Computed values

rev-vdW-DF2 predicts that Bi2SbGaTe6 (space group Cm) (+1.5% biaxial strain in the (100) plane) has an elastic strain energy of 2.339 meV/atom and a mean in-plane normal stress in the tension-positive convention of 0.775 GPa.
vdW-DF-C09 gives BaLaBiCl8 (space group No. 5) (uniaxial strain ∥ [010]: -1%) an average electron effective mass of 1.01 mₑ.
GW (G0W0 from PBE) gives InGaB2N4 (space group No. 111) a calculated lowest direct band-gap energy E_dir of 2.727 eV.
PBE predicts that TiSiO4 (space group C2) has a ⟨d⟩ from the Ti site to its 4 NNs of 1.812 Å.
PBEsol gives YScTa2O8 (space group No. 3) (remark: doubtful) an average electron effective mass of 1.74 mₑ.
HSE06@PBE gives villiaumite (sodium fluoride) a calculated VBM–CBM gap of 8.51 eV. In the lab, it shows a band gap of 11.5 eV.
PBEsol predicts that AlB3P4 (space group P-43m) (+1.5% uniaxial strain along [111]) has a calculated lowest direct band-gap energy E_dir of 0.730 eV.
GW (G0W0 from PBE) predicts that InAl2BP4 (space group No. 156) has a calculated VBM–CBM gap of 0.81 eV.
HSEsol predicts that half-Heusler TiNiSi (uniaxial strain ∥ [111]: +1.6%) has a calculated VBM–CBM gap of 0.95 eV.
rev-vdW-DF2 predicts that Ge2VSbTe5 (space group No. 156) (-1.6% isotropic strain within the (0001) plane) has a density of electronic states g(E) within roughly 0.2 eV on either side of the Fermi level of 0.453 states/eV per atom, a spin polarization P close to the Fermi level of 91.11 %, a largest local magnetic moment (spin contribution) of 2.084 Bohr magnetons, an elastic strain energy of 3.848 meV/atom and a mean in-plane normal stress in the tension-positive convention of -1.341 GPa.
PBE+D3 gives rock salt indium monoselenide (space group No. 225) a K0 of 54 GPa. As measured, it has a bulk modulus of 51.2 GPa (rock-salt, high-pressure phase, equation of state extrapolated to zero pressure, powder XRD).
PBE gives Lu4NiCd (space group No. 216) an average volume per atom of 24.0 Å^3/atom.
PBE predicts that AsFe2SbO6 (space group No. 160) (remark: not the ground state) has a formation energy per atom of -1.14 eV/atom.
PBEsol predicts that Pt2Si (space group I4/mmm) (+3.6% uniaxial strain along [100]) (remark: without LO-TO splitting) has a top zone-centre optical mode of 351 cm-1.
LDA gives Sn3Ge3Si4 (space group Imm2) (remark: without LO-TO splitting) a top zone-centre optical mode of 447 cm-1.
PBE predicts that Pd3CoSe2Te2 (space group P3m1) (+1.2% biaxial strain in the (0001) plane) has an elastic strain energy of 2.172 meV/atom and a mean in-plane normal stress in the tension-positive convention of 1.531 GPa.